Simulation summary

| Formula | Space group | System | Functional | Average volume per atom [Å3/atom] | measured |
|---|---|---|---|---|---|
| Cs2ZnTe2 | Ibam | - | r2SCAN+rVV10 | 41.9 | - |
| Th2CPo | R-3m | - | r2SCAN+rVV10 | 25.6 | - |
| Li3Pd2Pt | P-3m1 | - | r2SCAN | 12.8 | - |
| Sr(BF4)(HF2) | P2 | - | r2SCAN | 12.4 | - |
| LiMgCd | I4mm | - | r2SCAN | 19.3 | - |
| Mg2Pd5HgTl2 | R-3m | - | r2SCAN | 17.3 | - |
| Ba2OBr2 | Ibam | - | r2SCAN+rVV10 | 30.9 | - |
| Rb2BrCl5 | R-3m | - | r2SCAN+rVV10 | 28.5 | - |
| Y5In2As | Cmcm | - | r2SCAN | 27.7 | - |
| SrBi2S4 | R-3m | - | r2SCAN | 27.4 | - |
| CaPbO3 | Pna21 | no spin | r2SCAN | 13.7 | - |
| SrCuH3 | Pm-3m | - | r2SCAN | 10.5 | - |
| Ti2B2N | P63/mmc | - | r2SCAN | 8.9 | - |
| NaLiS | P4/nmm | - | HSE06+D3 | 16.0 | - |
| AgI3 | P-6m2 | - | r2SCAN | 39.3 | - |
| TaNbO5 | P-1 | - | r2SCAN+D4 | 11.9 | - |
| BaS | Cmcm | - | r2SCAN | 30.8 | BaS (Fm-3m): volume = 32.58 Å³/atom (diffraction) |
| LuSc2Ru | I-42m | - | r2SCAN | 21.8 | - |
| CoAlV2O8 | C2/m | non-spin-polarized | r2SCAN | 9.4 | - |
| C15 TiCo2 | Fd-3m | - | r2SCAN | 12.5 | volume = 12.55 Å³/atom (diffraction) |
| Ti2SnC | R3m | - | PBEsol | 14.6 | - |
| Ta2MoS6 | P-62m | - | r2SCAN | 21.8 | - |
| wurtzite-stannite Ag2ZnGeS4 | - | - | r2SCAN+rVV10 | 21.1 | - |
| InSnSeCl | Pmn21 | - | rev-vdW-DF2 | 28.0 | - |
| Sr3Al4Ge4 | Immm | - | r2SCAN | 23.5 | - |
| LaBi2O4Br | P4/mmm | - | r2SCAN | 18.6 | - |
| Cs2NiP | P-6m2 | - | r2SCAN+rVV10 | 33.0 | - |
| Ba3Ni2As2H4 | I4/mmm | - | r2SCAN | 19.9 | - |
| Zr3Mo2S10 | P312 | - | r2SCAN+rVV10 | 21.5 | - |
| RbHgAuSe2 | Cmme | - | r2SCAN+rVV10 | 29.1 | - |
| NbAsBr | C2/m | - | r2SCAN+D4 | 24.7 | - |
| Nb3Ga2 | P4/mbm | - | r2SCAN+rVV10 | 16.6 | volume = 16.77 Å³/atom (diffraction) |